We ran BEEF-vdW on a (0001)-oriented surface of TiTa6Nb2 (P-3m1) (17.0-Å-thick slab) and found that its electron work function is 4.0 eV.
We ran HSE12 on a neutral missing Ga atom (site 3 of 3) in ordered Ga0.75Al0.25P (P-1) (periodic cell with 32 atoms) (remark: doubtful: a missing or small moment may come from starting with too little spin, or none) and found that its theoretical max. energy gap near E_F is 0.284 eV, its theoretical E_LUMO − E_HOMO is 0.000 eV, its total spin moment per cell is 0.000 μB and its largest local magnetic moment (spin contribution) is 0.000 μB.
We ran r²SCAN+rVV10 on a (110)-oriented surface of beta-Co2As2O7 (14.9-Å-thick slab) (remark: doubtful: the cells may differ in a second way, such as a distortion that only some of them made, so their differences needn't come from the stated change) and found that its EA is 4.8 eV.
When a (001)-oriented surface of NbRhNi2 (Pmmn) (4.6-Å-thick slab) is calculated with PBEsol, the density of states N(E) averaged over approximately E_F ± 0.2 eV is 0.788 states/eV per atom.
We ran PBEsol on Cu substituting for Mn (site 1 of 2) in Ti4Mn3Rh (Pmmm) (1 in 12) and found that its energy of substitution is 0.5 eV.
When a neutral Yb vacancy in YbNi2 (Fd-3m) (24-atom cell) is calculated with r²SCAN (remark: 4f moments left out), the DOS spin polarization near E_F is -22.46 %, the total spin moment per cell is 2.847 μB and the largest local magnetic moment (spin contribution) is 0.271 μB.
We ran GAM on Fe4CoNi11 (C2/m) and found that its density of states N(E) averaged over approximately E_F ± 0.4 eV is 0.752 states/eV per atom, its DOS spin polarization near E_F is -63.52 % and its largest local magnetic moment (spin contribution) is 3.039 μB.
When the (11-20) surface of Ir2PdNi (R-3m) (6.7 Å film) is calculated with vdW-DF-cx, the theoretical band gap is 0.0 eV.
We ran Stillinger-Weber (force field) on Cd4ZnS4Te (R3m) and found that its bulk modulus is 68 GPa.
When a neutral Li interstitial in ordered NbWS0.5Te3.5 (P3m1) (periodic cell with 36 atoms) is calculated with LDA, the density of states N(E) averaged over approximately E_F ± 0.4 eV is 0.460 states/eV per atom.
We ran PBEsol on a neutral Cu-on-Sc antisite in ScCu4ZnAl2 (P4/mmm) (32-atom supercell, elemental reference states) and found that its E_form is 1.3 eV.
We ran r²SCAN on Cu-site Mn (site 6 of 7) in Ni5Cu7 (P3m1) (4.76% Mn substitution) and found that its a is 2.499 angstrom, its c is 24.66 angstrom, its average distance from the dopant site to its 12 nearest neighbors is 2.539 angstrom and its volume change per atom is 0.797 %.
When a (001)-oriented surface of YFeAl4 (Pmma) (20.0-Å-thick slab) is calculated with r²SCAN+rVV10, the theoretical band gap is 0.0 eV.
When In-site Ti in ordered In0.5Ga0.5AlO3 (R-3) (1 out of 4) is calculated with r²SCAN, the total spin moment per cell is 1 μB and the largest local magnetic moment (spin contribution) is 0.782 μB.
We ran LDA on a (110)-oriented surface of Ba2AuP (Fm-3m) (16.5-Å-thick slab) and found that its EA is 2.9 eV.
When Mg8PdAu2 (Immm) is calculated with PET-OMat-S (machine-learned potential), the lowest optical phonon frequency at Γ (imaginary shown as negative) is 55.17 cm⁻¹.
We ran r²SCAN on a (100)-oriented surface of CoCrAs2 (Pmn2_1) (5.2-Å-thick slab) and found that its electron work function is 4.5 eV.
When ordered GaP0.25As0.5Sb0.25 (P-4m2) is calculated with vdW-DF-C09, the theoretical max. energy gap near E_F is 0.353 eV and the theoretical E_LUMO − E_HOMO is 0.353 eV.
We ran HSE06 on a (11-20)-oriented surface of LaAlWO6 (P312) (5.1-Å-thick slab) and found that its VBM depth below vacuum is 8.4 eV.
When a slab model of the (100) surface of NiAu2In (approximately 8 Å in thickness, {110}-oriented in the parent tetragonal frame, silver in place of the outermost indium) is calculated with HSEsol (remark: doubtful), the electron work function is 4.7 eV.
We ran HSE06 on ordered Mg0.4Cd0.6S0.8Se0.2 (R3m) and found that its theoretical band gap is 2.1 eV.
When a neutral missing Ge atom in ordered Ge0.75Si0.25 (R-3) (periodic cell with 64 atoms) is calculated with PBEsol, the density of states N(E) averaged over approximately E_F ± 0.4 eV is 0.188 states/eV per atom.
When RhPtNiGa (F-43m) is calculated with r²SCAN, the density of states N(E) averaged over approximately E_F ± 0.4 eV is 0.838 states/eV per atom, the DOS spin polarization near E_F is -67.48 % and the largest local magnetic moment (spin contribution) is 0.862 μB.
When Se-site P (site 1 of 5) in ordered NbMoS1.5Se2.5 (Cm) (1 out of 15) is calculated with HSE06+D3(BJ) (remark: doubtful: it includes the strain energy of another functional's geometry), the energy of substitution is 1.7 eV.
When a neutral As vacancy (site 6 of 7) in InGa6As7 (R3m) (42-atom cell, from the pure elements) is calculated with LDA (remark: doubtful: it includes the strain energy of another functional's geometry), the E_form is 3.2 eV.
When LiAlSe2 (I-42d) is calculated with HSE06, the theoretical band gap is 4.0 eV. As measured, LiAlSe2 (Pna21) has a band gap of 3.6 eV (powder, optical band gap).
We ran HSE06+D3 on Hf3S3Se2Te (Cm) and found that its mean interlayer d-spacing is 6.371 angstrom.
When a (11-20)-oriented surface of Pt2CuIn4 (R-3m) (10.7-Å-thick slab) is calculated with LDA, the density of states N(E) averaged over approximately E_F ± 0.2 eV is 0.479 states/eV per atom.
When Cs2NiBrCl5 (I4mm) is calculated with r²SCAN, the E_form is -1.4 eV per atom.
We ran r²SCAN on Zn-site Au (5-fold site) in Sr2PtZn3Ga4 (C222) (1 out of 9) and found that its density of states N(E) averaged over approximately E_F ± 0.4 eV is 0.404 states/eV per atom.
We ran PBEsol on Pt2NiCu2Al7 (Cm) and found that its density of states N(E) averaged over approximately E_F ± 0.4 eV is 0.434 states/eV per atom.
We ran SCAN on CdV2O6 (Amm2) (remark: doubtful: it includes the strain energy of another functional's geometry) and found that its E_form is -2.2 eV per atom.